Calculated properties

formula; symmetry; case; measured; theory; remark; result
AgAlP2SeS5; P1; -; -; HSE06+D3; -; "density 3.434 g/cm³; mean distance to the nearest neighbour 2.150 Å; lattice constant a 6.019 Å; lattice constant b 6.084 Å; lattice constant c 6.901 Å; mean distance from the Al site to its 6 nearest neighbours 2.471 Å"
orthorhombic Ti₆Fe₅Al; Immm, orthorhombic; -; -; MS-PBEl; -; density of states within about 0.4 eV of the Fermi level 0.584 states/eV per atom
tetragonal GaAl₄As₂Sb₃; I4̄m2, tetragonal; -1.5% (001) biaxial strain, out-of-plane dimension fixed; -; AK13; -; mean electron effective mass 0.27 m_e
rhombohedral nickel titanate; R32, rhombohedral; (0001) in-plane biaxial strain of -4.5%; unstrained NiTiO3 (R-3): volume = 10.11 Å³/atom (diffraction); GGA-PBEsol; not the ground state; volume 9 Å³/atom